{"compound": "orthorhombic F2 N4 Nb1 Sr5", "space_group": "Amm2, no. 38", "method": "DFT (r2SCAN)", "average electron effective mass [m₀]": 1.20}
{"compound": "rhombohedral Al1 Mo1 Ti6", "space_group": "R-3m, no. 166", "method": "DFT (r2SCAN)", "remark": "With all its spins parallel, the crystal lies 6.4 meV per spin above this order in r2SCAN, which is far more than in the model. So its spins don't follow the model, and none of these values can be relied on", "ΘCW [K]": 580}
{"compound": "Y2FeIr2", "space_group": "Immm", "method": "DFT (r2SCAN)", "magnitude of CQ(Ir) [MHz]": 645, "Ir NQR frequency ν_NQR (highest line) [MHz]": 334}
{"compound": "ML BiOBr/In (101)", "method": "r²SCAN+rVV10 with HSE06 band edges", "remark": "this method failed a lab check: a barrier's change between two contacts, against spectra", "Ec − EF at the interface [eV]": -0.505}
{"compound": "hexagonal Ge1 Ir1", "space_group": "P6₃/mmc, no. 194", "method": "DFT (r2SCAN)", "EFG Vzz (Ir) [×10²¹ V/m²]": -28.8, "quadrupole asymmetry parameter for iridium": 0.00, "magnitude of CQ(Ir) [MHz]": 568, "Ir NQR frequency ν_NQR (highest line) [MHz]": 284}
{"compound": "tetragonal Cr1 Cu4 Se4", "space_group": "I-42m, no. 121", "method": "r²SCAN + SOC", "orbital moment of Cr for c-axis magnetisation [μB]": -0.023, "local orbital moment on Cr for spin quantisation along the a axis [μB]": -0.023}
{"compound": "In7Te", "space_group": "Fm-3m", "method": "DFT (r2SCAN)", "distance to the convex hull [meV/atom]": 113}
{"compound": "monoclinic Ir2 Sn1 Te6", "space_group": "C2/m, no. 12", "method": "r²SCAN+rVV10", "EFG Vzz (Ir) [×10²¹ V/m²]": -11.7, "quadrupole asymmetry parameter for iridium": 0.85, "magnitude of CQ(Ir) [MHz]": 230, "Ir NQR frequency ν_NQR (highest line) [MHz]": 128}
{"compound": "rhombohedral Sb2 Se1 Te2", "space_group": "R3m, no. 160", "method": "r²SCAN + SOC", "remark": "The undoped crystal's own electrons and holes change the coefficient by 10 μV/K or more up to 10¹⁸ per cm³ at 300 K, up to 10¹⁹ at 600 K and up to 10²⁰ at 900 K, and the second set's often at heavier doping and lower temperature too. Those values hang on the gap, and on giving electrons and holes the same relaxation time. r2SCAN usually makes a gap too narrow. HSE06 gives these bands a gap of 0.28 eV", "Seebeck coefficient along a at zero doping and T = 600 K [μV K⁻¹]": 4, "Seebeck coefficient along a at zero doping and T = 900 K [μV K⁻¹]": -11}
{"compound": "body-centered cubic lithium", "method": "DFT (r2SCAN)", "longitudinal velocity of sound [km/s]": 5.90, "shear wave velocity [km/s]": 2.88, "ΘD [K]": 312, "measured": "longitudinal speed of sound = 6030 m/s, transverse speed of sound = 2.29 km/s (polycrystal, 295 K, ultrasonic pulse-echo), Debye temperature = 352 K (0 K, calorimetric)"}
{"compound": "orthorhombic InI (indium(I) iodide)", "space_group": "Cmcm, no. 63", "method": "MS2", "E_form [eV/atom]": -0.37, "measured": "formation enthalpy = -116.3 kJ/mol (298 K)"}
{"compound": "rhombohedral Ir1 K4 O8 Rh3", "space_group": "R-3m, no. 166", "method": "DFT (r2SCAN)", "EFG Vzz (Rh) [×10²¹ V/m²]": -1.31, "quadrupole asymmetry parameter for rhodium": 0.44, "EFG Vzz (Ir) [×10²¹ V/m²]": 1.60, "quadrupole asymmetry parameter for iridium": 0.00, "magnitude of CQ(Ir) [MHz]": 31.5, "Ir NQR frequency ν_NQR (highest line) [MHz]": 15.7}
{"compound": "half-Heusler yttrium platinum antimonide", "system": "using the r²SCAN-relaxed structure", "method": "G₀W₀@r²SCAN, plus r²SCAN's shift by spin-orbit coupling", "calculated smallest direct gap [eV]": 0.35, "measured": "band gap = 0.16 eV (high-temperature resistivity)"}
{"compound": "orthorhombic Au1 Ba2 Ni2", "space_group": "Immm, no. 71", "system": "Au-197 Mossbauer data", "method": "DFT (r2SCAN)", "quadrupole splitting (QS) at the Au site [mm/s]": -4.07, "EFG Vzz (Au) [×10²¹ V/m²]": -35.6, "quadrupole asymmetry parameter for gold": 0.69}
{"compound": "tetragonal Au1 Ca2 In8", "space_group": "P4/mmm, no. 123", "system": "Au-197 Mossbauer data", "method": "DFT (r2SCAN)", "quadrupole splitting (QS) at the Au site [mm/s]": 0.16, "EFG Vzz (Au) [×10²¹ V/m²]": 1.52, "quadrupole asymmetry parameter for gold": 0.00}
{"compound": "cubic Tm₂Ti₂O₇ (thulium titanate)", "space_group": "Fd-3m, no. 227", "system": "Ti interstitial, Δμ at the growth limit of lowest defect ΔHf", "method": "r²SCAN with HSE06 band edges", "defect formation energy at the valence band maximum (q = +1) [eV]": 1.34}